When HfO2 (space group P42/nmc) is calculated with PBE (remark: doubtful: it includes the strain energy of another functional's geometry), the heat of formation is -3.40 eV/atom. In experiments on HfO2 (monoclinic, P21/c), the formation enthalpy is -1144.7 kJ/mol (298 K). We ran r2SCAN+D4 on trigonal Sb2O3 (space group P-3m1, trigonal) and found that its volume per atom is 14.0 Å3/atom. Measurements on Sb2O3 (Fd-3m) find a volume of 17.10 Å³/atom (diffraction). When orthorhombic ordered AlAs0.5Sb0.5 (space group Pmm2, orthorhombic) is calculated with PBEsol, the lowest optical phonon frequency at Γ (imaginary shown as negative) is 48.15 cm-1. When monoclinic ordered HfVSi1.5Ge0.5 (space group Pm, monoclinic) ((001) biaxial strain, ε = +0.8%) is calculated with SevenNet-0 (machine-learned potential), the energy difference ΔE with respect to the unstrained lattice is 0.619 meV atom⁻¹ and the half-trace of the in-plane stress tensor (compression negative) is 0.769 GPa.